{"compound": "VWNiPt3", "space_group": "Pmm2", "system": "neutral Ni vacancy", "method": "r2SCAN", "change in net spin moment caused by a single vacancy [μ_B]": 0.04}
{"compound": "cubic Hf3Al3C", "space_group": "#227", "system": "neutral Al vacancy", "method": "r2SCAN", "change in net spin moment caused by a single vacancy [μ_B]": 0.00}
{"compound": "monoclinic tantalum", "space_group": "#10", "method": "r2SCAN", "rigidity modulus [GPa]": 55, "tensile modulus [GPa]": 151, "observed": "Ta (Im-3m): shear modulus 69.3 GPa (ultrasonic interferometry at room temperature), Young's modulus 190 GPa (wire, 0.08 mm diameter)"}
{"compound": "orthorhombic Bi2SiO4S", "space_group": "#29", "method": "HSE06", "volume per atom [Å³/atom]": 17.1}
{"compound": "monoclinic Ba2SrVO4N", "space_group": "#14", "method": "HSE06", "theoretical band gap [eV]": 3.94}
{"compound": "orthorhombic NaPaO3", "space_group": "#62", "system": "gap: HSE06", "method": "the Bethe-Salpeter equation (on r²SCAN's bands)", "E_b^BSE (lowest singlet exciton) [eV]": 0.918, "splitting between the lowest singlet and the first non-dark singlet [meV]": 333, "ΔE_ST [meV]": 223.8}
{"compound": "orthorhombic RbCu10MnSb4S12Cl", "space_group": "#42", "method": "HSE06", "net magnetization [Bohr magnetons per atom]": 0.17}
{"compound": "tetragonal Mg3Ni2(1 0 1) surface", "space_group": "#136", "method": "BEEF-vdW, on RPBE's structures", "adsorption energy ΔE_H calculated with the BEEF-vdW functional [eV]": -0.44}
{"compound": "triclinic Ba4Mn4SiO3(PO4)(P2O7)3", "space_group": "#1", "method": "r²SCAN+U", "volumetric mass density [g/cm^3]": 4.17, "energy relative to the most stable decomposition products [meV per atom]": 21}
{"compound": "rhombohedral CeThO4", "space_group": "#166", "method": "r²SCAN+rVV10", "volumetric mass density [g/cm^3]": 8.67, "energy relative to the most stable decomposition products [meV per atom]": 9, "crystal binding energy relative to isolated atoms [eV per atom]": 7.68}
{"compound": "Li2W5S12", "space_group": "P2", "method": "HSE06", "theoretical minimum direct band gap [eV]": 2.02, "theoretical E_g^SOC [eV]": 1.74}
{"compound": "monoclinic BaTeSe", "space_group": "#9", "method": "HSE06", "theoretical band gap [eV]": 1.25}
{"compound": "trigonal Ca4Au2Se3", "space_group": "#164", "method": "DD-r²SCANH with spin-orbit coupling", "offset of the lowest direct gap above the band gap computed with DD-r²SCANH [eV]": 0.58}
{"compound": "monoclinic NaMoO3F", "space_group": "#11", "method": "r2SCAN", "E_f [eV per atom]": -2.39}
{"compound": "tetragonal RhAu2Al2", "space_group": "#139", "method": "r2SCAN", "volumetric mass density [g/cm^3]": 12.12, "energy relative to the most stable decomposition products [meV per atom]": 35, "crystal binding energy relative to isolated atoms [eV per atom]": 4.52, "DOS(E_F) [per eV per atom]": 0.29}
{"compound": "Ru2PtGa3", "space_group": "Cmmm", "method": "r2SCAN", "volumetric mass density [g/cm^3]": 12.17, "energy relative to the most stable decomposition products [meV per atom]": -7, "crystal binding energy relative to isolated atoms [eV per atom]": 4.96, "DOS(E_F) [per eV per atom]": 0.21}